First-principles data

crystal	symmetry	method	formation energy [eV/atom]	observed
MoC	I41md	DFT (LDA)	-0.21	MoC (phase not stated): formation enthalpy = -8.368 kJ/mol (298 K)
Re3Ru2O12	Cmm2	DFT-r2SCAN	-1.47	-
V57Te7	Im-3m	DFT-r2SCAN	-0.03	-
Al3Rh5	Cmmm	DFT-r2SCAN	-0.79	-
Nb20Sc4S41	R3m	r2SCAN+rVV10	-1.44	-
famatinite Cu3SbS4	I-42m	r2SCAN+rVV10	-0.32	formation enthalpy = -248 kJ/mol (powder, 298 K, EMF)
LiCu3Ge2O6	C2/m	DFT-HSE06	-1.36	-
Ni3CuLa8O16	C2/m	r2SCAN+U	-3.01	-